Computed values

1. 2H-WS2 (P63/mmc), sheet, 3 layers: LDA electron affinity 3.9 eV [measured: WS2 (R3m): electron affinity = 3.62 eV (film, 1 layer, inverse photoemission with UPS)]
2. monoclinic BeTlCl3 (beryllium thallium chloride) (C2/m), (1 1 0) surface plane, 20.4 Å thick film: HSE06 electron affinity 2.3 eV
3. LiBa2AlS4 (P21/m), (001) surface, 15.6 Å film: HSE06 electron affinity 1.3 eV
4. Pb4O2SBr2 (C2/m), (010) surface, 8.1 Å film: HISS electron affinity 2.7 eV